Calculated properties

Within optB88-vdW, α-cobalt orthosilicate (remark: in its own antiferromagnetic order) is found to have a net magnetization of 0.00 μB/atom.
rock-salt ZrC (Fm-3m) was studied in optB88-vdW, where its average volume per atom equals 13.1 Å3/atom. Experiment gives ZrC (Fm-3m) a volume of 12.98 Å³/atom (298 K, diffraction).
Within r2SCANh, L10 RhTi is found to have a net magnetization of 0.29 μB/atom.
Mn3O4 (I41/amd) was studied in BEEF-vdW, where its Mn spin moment equals 3.87 μ_B. In the lab, Mn3O4 (I41/amd) shows an ordered moment of 4.2 μB (give or take 0.1, for Mn²⁺ on the tetrahedral site, the largest, at 10 K, by neutron diffraction, on a powder of the natural mineral).